Compound; Symmetry; System; Theory; Remark; Result; measured
powellite (calcium molybdate); -; -; LC-ωPBE; -; "computed largest spacing between adjacent energy levels near the Fermi level 10.77 eV; computed gap between the highest occupied and lowest unoccupied levels 10.77 eV"; band gap = 3.79 eV (tetragonal scheelite, powder, UV-vis diffuse reflectance)
Hf6GaBi2; P-62m; neutral Hf-on-Bi antisite, 27-atom cell; DFT (r2SCAN); -; density of states within about 0.4 eV of the Fermi energy 0.550 states/eV per atom; -
Ru3PtAl4; R-3m; (11-20) surface, 10.5 Å film; rVV10; doubtful: it includes the strain energy of another functional's geometry; surface energy 2.3 J/m^2; -
YInSe3; P3m1; -; mTASK; -; effective mass of electrons 0.24 m_e; -
(101) Fe5Al4Si surface; P4/mmm, tetragonal; 11.0 Å film; DFT (PBEsol); -; WF 4.1 eV; -
(110) HfZr2Zn3 surface; P4/mmm, tetragonal; 7.0 Å film; DFT (r2SCAN); -; WF 4.3 eV; -
dihafnium silicide (Hf2Si); I4/mcm, tetragonal; substitutional Ag on the Hf site, 1 in 16; rev-vdW-DF2; -; density of states within about 0.4 eV of the Fermi energy 0.587 states/eV per atom; -
Sr4AuZn3; Pmm2; -; DFT (PBEsol); -; density of states within about 0.4 eV of the Fermi energy 0.791 states/eV per atom; -